Simulation summary

PBEsol run on L10 NiPt finished: electronic DOS in a window of about ±0.2 eV centered on the Fermi energy = 1.531 states/eV per atom, mean magnitude of the group velocity on the Fermi surface = 3.215 10⁵ m/s, spin polarisation near the Fermi level = -40.91 %, maximum local spin moment = 0.644 μB; vs observed: Ni0.5Pt0.5 (alloy, Fm-3m): ordered moment = 0.28 μB (for Ni, magnetic diffuse neutron scattering)
PW91 run on L12 Pd3Au (space group Pm-3m), -2% biaxial strain in the (110) plane finished: electronic DOS in a window of about ±0.2 eV centered on the Fermi energy = 1.300 states/eV per atom
revTPSS run on LiNbNCl (space group P-6m2), at 12 GPa finished: electronic DOS in a window of about ±0.2 eV centered on the Fermi energy = 0.481 states/eV per atom
PBEsol run on hexagonal ordered Zr0.5Ti0.5N (space group P-6m2, #187), +1.5% equibiaxial strain in (0001), other strain components zero finished: electronic DOS in a window of about ±0.2 eV centered on the Fermi energy = 0.271 states/eV per atom, mean magnitude of the group velocity on the Fermi surface = 4.159 10⁵ m/s, E_strained − E_unstrained = 9.215 meV/atom, average of the two in-plane principal stresses (tension taken as positive) = 9.490 GPa
PBE run on tetragonal chromium monoboride, -1% strain applied along the [100] axis finished: electronic DOS in a window of about ±0.2 eV centered on the Fermi energy = 0.508 states/eV per atom
PBE run on Au2AgSb (space group P-6m2) finished: electronic DOS in a window of about ±0.2 eV centered on the Fermi energy = 0.325 states/eV per atom, mean magnitude of the group velocity on the Fermi surface = 10.72 10⁵ m/s
PBEsol run on Cu3Al4 (space group C2/m) finished: electronic DOS in a window of about ±0.2 eV centered on the Fermi energy = 0.295 states/eV per atom
AM05 run on B2 LuAu finished: electronic DOS in a window of about ±0.2 eV centered on the Fermi energy = 0.477 states/eV per atom, mean magnitude of the group velocity on the Fermi surface = 7.123 10⁵ m/s, GH = 47.06 GPa, Young's modulus E in the Hill approximation = 124.2 GPa, single-crystal elastic constant C11 = 163.4 GPa, single-crystal elastic constant C12 = 90.23 GPa
r²SCAN run on trigonal ZrVN2 (space group P-3m1, #164), -4.5% equibiaxial strain in (0001), other strain components zero finished: electronic DOS in a window of about ±0.2 eV centered on the Fermi energy = 0.558 states/eV per atom, mean magnitude of the group velocity on the Fermi surface = 3.829 10⁵ m/s
PBEsol run on ZrW3Si4 (space group Pmm2), -0.5% uniaxial strain along [010] finished: electronic DOS in a window of about ±0.2 eV centered on the Fermi energy = 0.423 states/eV per atom, E_strained − E_unstrained = 0.094 meV/atom, σ (uniaxial, tension positive) = -0.505 GPa
PBEsol run on rhombohedral La2FeAlO6 (space group R-3, #148), under biaxial strain of +3% in the (0001) plane finished: electronic DOS in a window of about ±0.2 eV centered on the Fermi energy = 0.537 states/eV per atom, spin polarisation near the Fermi level = -99.99 %, average of the two in-plane principal stresses (tension taken as positive) = 10.03 GPa
PBEsol run on rhombohedral Bi2RuFeO6 (space group R3, #146) finished: electronic DOS in a window of about ±0.2 eV centered on the Fermi energy = 0.695 states/eV per atom, spin polarisation near the Fermi level = 15.09 %, maximum local spin moment = 3.599 μB
PBEsol run on orthorhombic Cs2HgGeCl6 (space group Amm2, #38), [001] axis strained by +1.5%, remaining dimensions unchanged finished: electronic DOS in a window of about ±0.2 eV centered on the Fermi energy = 0.045 states/eV per atom, E_strained − E_unstrained = 0.587 meV/atom, σ (uniaxial, tension positive) = 0.419 GPa
PBEsol run on trigonal Pd3AgAuIn (space group P3m1, #156), using the Pd3AgCuIn cell parameters finished: electronic DOS in a window of about ±0.2 eV centered on the Fermi energy = 0.350 states/eV per atom
PBE run on orthorhombic Pt4Ni2Ge2Si (space group Amm2, #38), under biaxial strain of -2% in the (001) plane finished: electronic DOS in a window of about ±0.2 eV centered on the Fermi energy = 0.231 states/eV per atom
LDA run on trigonal Sc2YN3 (space group P-3m1, #164) finished: electronic DOS in a window of about ±0.2 eV centered on the Fermi energy = 0.029 states/eV per atom
r²SCAN run on VSnSe4, atomically thin sheet finished: electronic DOS in a window of about ±0.2 eV centered on the Fermi energy = 0.359 states/eV per atom
PBE run on Cd4SnS3Te2 (space group I4mm), at 0.5 GPa finished: electronic DOS in a window of about ±0.2 eV centered on the Fermi energy = 0.168 states/eV per atom
PBEsol run on monoclinic CoPdSi2 (space group P2_1, #4), -2.4% strain applied along the [100] axis finished: electronic DOS in a window of about ±0.2 eV centered on the Fermi energy = 0.421 states/eV per atom, E_strained − E_unstrained = 3.651 meV/atom, σ (uniaxial, tension positive) = -3.999 GPa
PBEsol run on fcc copper finished: electronic DOS in a window of about ±0.2 eV centered on the Fermi energy = 0.299 states/eV per atom, mean magnitude of the group velocity on the Fermi surface = 10.92 10⁵ m/s, GH = 58.32 GPa, Young's modulus E in the Hill approximation = 156.5 GPa, single-crystal elastic constant C11 = 204.5 GPa, single-crystal elastic constant C12 = 145.1 GPa; vs observed: shear modulus = 46 GPa (fcc), Young's modulus = 129.8 GPa (fcc), C11 = 168.4 GPa (cubic, single crystal, 298 K), C12 = 122 GPa
r²SCAN run on D022 tantalum trialuminide, using the MoAl3 cell parameters finished: electronic DOS in a window of about ±0.2 eV centered on the Fermi energy = 0.124 states/eV per atom
TPSS run on orthorhombic hafnium disilicide (space group Fddd, #70) finished: electronic DOS in a window of about ±0.2 eV centered on the Fermi energy = 0.296 states/eV per atom
PBE run on NaTa2S4, atomically thin sheet finished: electronic DOS in a window of about ±0.2 eV centered on the Fermi energy = 0.341 states/eV per atom
PBEsol run on FeCoPtNi (space group Pmmm), +1% biaxial strain in the (001) plane finished: electronic DOS in a window of about ±0.2 eV centered on the Fermi energy = 0.776 states/eV per atom, mean magnitude of the group velocity on the Fermi surface = 3.492 10⁵ m/s, spin polarisation near the Fermi level = -53.66 %, maximum local spin moment = 2.924 μB
PW91 run on tetragonal CrTiCN (space group P4/mmm, #123), -2% strain applied along the [100] axis (remark: not the ground state) finished: electronic DOS in a window of about ±0.2 eV centered on the Fermi energy = 0.602 states/eV per atom, mean magnitude of the group velocity on the Fermi surface = 3.331 10⁵ m/s, spin polarisation near the Fermi level = 46.20 %, maximum local spin moment = 1.791 μB
PBE run on hexagonal Ti3Co3GeSi2 (space group P-6, #174), -2.4% strain applied along the [1-100] axis finished: electronic DOS in a window of about ±0.2 eV centered on the Fermi energy = 0.673 states/eV per atom
r²SCAN run on VInAs (space group C2) finished: electronic DOS in a window of about ±0.2 eV centered on the Fermi energy = 0.539 states/eV per atom
PBEsol run on monoclinic Ta3Ge2Si4 (space group C2, #5), -2% strain applied along the [100] axis finished: electronic DOS in a window of about ±0.2 eV centered on the Fermi energy = 0.388 states/eV per atom
WC run on orthorhombic ordered Zr0.5Ti0.5Si (space group Cmmm, #65) finished: electronic DOS in a window of about ±0.2 eV centered on the Fermi energy = 0.559 states/eV per atom
PBEsol run on hexagonal lithium monoboride (space group P6_3/mmc, #194) finished: electronic DOS in a window of about ±0.2 eV centered on the Fermi energy = 0.139 states/eV per atom
PBEsol run on cubic PtCoSi (space group F-43m, #216) finished: electronic DOS in a window of about ±0.2 eV centered on the Fermi energy = 0.539 states/eV per atom, mean magnitude of the group velocity on the Fermi surface = 5.368 10⁵ m/s
LDA run on vanadium aluminum carbide MAX phase (space group P6_3/mmc, #194), at p = 3 GPa finished: electronic DOS in a window of about ±0.2 eV centered on the Fermi energy = 0.520 states/eV per atom